Simulation summary

In experiments on unstrained BAs (zincblende, F-43m), the band gap is 1.82 eV. Calculations on wurtzite BAs (P6_3mc) (biaxially strained by +2.4% in the (0001) plane) with DFT-r2SCAN yield a calculated band-gap energy of 1.2 eV.

In experiments on unstrained Cd0.5Zn0.5Se (alloy, F-43m), the band gap is 2.1 eV (experimental value quoted from Adachi's 2009 compilation). Calculations on ordered Cd0.5Zn0.5Se (R3m) (biaxially strained by +3% in the (0001) plane) with HSE06@PBE yield a calculated band-gap energy of 1.5 eV.

Calculations on InGa2AlO6 (R3) (-3% [1-100] uniaxial strain) with DFT-PBEsol yield a calculated band-gap energy of 2.6 eV.

With GLLB-SC, we obtain for AuScF4 (Cmmm) (at 1 gigapascals) a calculated band-gap energy of 2.4 eV.

Calculations on ScGaN2 (P3m1) (+3% biaxial strain in the (11-20) plane) with GW (G₀W₀@PBE) yield a calculated band-gap energy of 2.6 eV.

Measurements on Mg0.5Zn0.5O (alloy) find a band gap of 4.5 eV (film, metastable solid solution). Calculations on ordered Mg0.5Zn0.5O (P3m1) with HSE06+D4 yield a calculated band-gap energy of 3.1 eV.

Calculations on LaBiSc2O6 (P-3m1) with PBEsol0 yield a calculated band-gap energy of 3.1 eV.

With rVV10, we obtain for Sr2HfSnO6 (P4/mmm) a calculated band-gap energy of 2.3 eV.

With DFT-PBE, we obtain for Fe3Pt2Ni3 (Pmmm) ([100], [010] shear strain component = +1.5%) a calculated band-gap energy of 0.0 eV.

Calculations on NbSi6C7 (R3m) (biaxially strained by +2% in the (0001) plane) with r2SCAN+SOC yield a calculated band-gap energy of 0.0 eV.

With PBEsol0, we obtain for Pb2ZrTiO6 (P4mm) (remark: doubtful: the step to a band edge, which was taken from another method's bands, may not hold here) a calculated band-gap energy of 4.1 eV.

Calculations on ordered K0.5Na0.5Cl (P-3m1) (biaxially strained by +1.5% in the (0001) plane) with GW (G₀W₀@PBE) yield a calculated band-gap energy of 7.8 eV.

With DFT (LDA), we obtain for PbSiP2 (P3m1) (biaxially strained by -1.5% in the (0001) plane) a calculated band-gap energy of 0.0 eV.

With DFT-PBEsol, we obtain for an isolated sheet of ZrAsBr (uniaxial ΔL/L0 = +1.2% along the in-plane direction orthogonal to a shortest lattice vector) a calculated band-gap energy of 1.6 eV.

With DFT-PBE, we obtain for HfTa3 (Cmmm) a calculated band-gap energy of 0.0 eV.

Calculations on YSc2In2N5 (R3m) (R3m-type order, 12% pairs of dissimilar atoms) with PW91 yield a calculated band-gap energy of 0.9 eV.